Computed values

Formula; Space group; Method; Theoretical Eg [eV]; measured
CoPd₂Au; R-3m, No. 166; r2SCAN; 0.0; -
C24H22CoN8O4S2; P-1; HSE06; 3.0; -
ordered Mg₀.₅Cd₀.₅S; P-4m2, No. 115; GW (G₀W₀@r²SCAN); 3.8; -
CaMgPBr; R-3m, No. 166; HSE06; 2.8; -
Sr3MnHf2O9; P-3m1; HSE06; 4.0; -
La₄RhSn₂; P2₁/m, No. 11; r2SCAN; 0.0; -
CrV₃S₆; P1, No. 1; HSE06; 0.8; -
K₃Pu₃SbS₈; R-3m, No. 166; HSE06; 0.0; -
KCoUN₃; P2₁/m, No. 11; r2SCAN; 0.4; -
KNiAsF₆; P3, No. 143; HSE06; 5.5; -
Pd₈GeAs₂; C2/m, No. 12; r2SCAN; 0.0; -
Mg₄AgIn₂; Cmmm, No. 65; r2SCAN; 0.0; -
Sr₂AgF₈; Immm, No. 71; HSE06; 2.8; -
BiB₂O₄(OH); P3₁, No. 144; HSE06; 5.1; band gap = 4.28 eV (powder, 295 K, UV-Vis diffuse reflectance)
Na₂SnGeSe₄; Pmn2₁, No. 31; r²SCAN+rVV10; 1.5; -
U₂H₂BrCl₃; P3m1, No. 156; HSE06; 2.4; -
Cs₂TcF₇; C2/c, No. 15; r2SCAN; 2.3; -
AgAu₄; Immm, No. 71; r2SCAN; 0.0; -
K₂LiP; Cmcm, No. 63; HSE06; 1.6; -
Cd₂Sn₃O₈; C2/m, No. 12; HSE06; 2.9; -
C₁₆H₁₆N₂O₂S₂; C2/c, No. 15; HSE06; 4.8; -
6H-LiBa₃Ir₂O₉; -; HSE06; 0.3; -
FeCoRhGa; F-43m, No. 216; r2SCAN; 0.0; -
Cs₂MnI₆; Fm-3m, No. 225; HSE06; 0.0; -